DFT results

| Formula | Space group | Case | Method | Volume [Å³ per atom] | experiment |
|---|---|---|---|---|---|
| Al1 As2 Ga2 P1 | I-4m2 | - | PET-OMAD-S (machine-learned potential) | 21.9 | - |
| Ba4 K1 O12 V3 | Im-3m | - | PBE+U | 14.1 | - |
| In1 Ni3 Pd3 Sn1 | Pmm2 | - | PBEsol | 15.4 | - |
| C4 Ta2 Ti1 V1 | C2/m | -1% strain applied along the [010] axis | PET-MAD-S 1.6 (machine-learned potential) | 10.3 | - |
| rutile NbO2 | P42/mnm | - | PET-MAD-S 1.6 (machine-learned potential) | 11.8 | NbO2 (I41/a): volume = 11.72 Å³/atom (diffraction) |
| anti-NiAs-type niobium nitride | - | at a pressure of 15 GPa | r²SCAN | 10.5 | NbN (P63/mmc) at ambient pressure: volume = 10.55 Å³/atom (diffraction) |
| B2 RuZr | Pm-3m | - | r²SCAN | 17.3 | volume = 17.21 Å³/atom (diffraction) |
| Li1 Sb1 Se2 | R-3m | - | PBE | 23.5 | - |
| InSbOF5 | C2/m | - | PBEsol | 15.8 | - |
| Hf1 Nb1 Pt1 Se6 | P3m1 | - | PBE+D3(BJ) | 22.0 | - |
| rocksalt ZrSe | - | - | TPSS | 20.5 | - |
| K1 N2 Na1 Pb1 | P-4m2 | +0.75% strain applied along the [110] axis | PBE | 21.8 | - |
| O2 Sn1 Zn1 | R-3m | at a pressure of 12 GPa | LDA | 11.4 | - |
| MgSnGe2O4 | I4mm | - | rev-vdW-DF2 | 15.5 | - |
| WMoTe4 | P-6m2 | at 1 GPa | rev-vdW-DF2 | 25.0 | - |
| Cd2SSe | Pmc21 | Pmc21 order with 67% unlike pairs | Stillinger-Weber (force field) | 26.2 | - |
| gallium | Cmce | +2.4% biaxial strain parallel to (100) | SevenNet-l3i5 (machine-learned potential) | 20.6 | unstrained Ga (Cmce): volume = 19.47 Å³/atom (diffraction) |
| cubic perovskite BaNbO3 | Pm-3m | - | PBEsol | 13.5 | volume = 13.18 Å³/atom (diffraction) |
| Ge8SiC | Imm2 | - | PET-OMat-S (machine-learned potential) | 20.8 | - |
| GeBiSbSe4 | I-4m2 | at 4 GPa | PBEsol | 24.5 | - |
| rocksalt rubidium chloride | Fm-3m | - | PET-OMat-S (machine-learned potential) | 37.6 | volume = 35.60 Å³/atom (diffraction) |
| MnP-type platinum monogermanide | Pnma | -0.5% biaxial strain parallel to (001) | SevenNet-0 (machine-learned potential) | 16.8 | unstrained PtGe (Pnma): volume = 16.08 Å³/atom (diffraction) |
| Ag1 Cr1 Se1 Te1 | R3m | +1.5% biaxial strain parallel to (0001) | optB88-vdW | 27.9 | - |
| S3 Se5 W4 | Cm | +1.5% biaxial strain parallel to (100) | CHGNet 0.3.0+D3(BJ) (machine-learned potential) | 19.3 | - |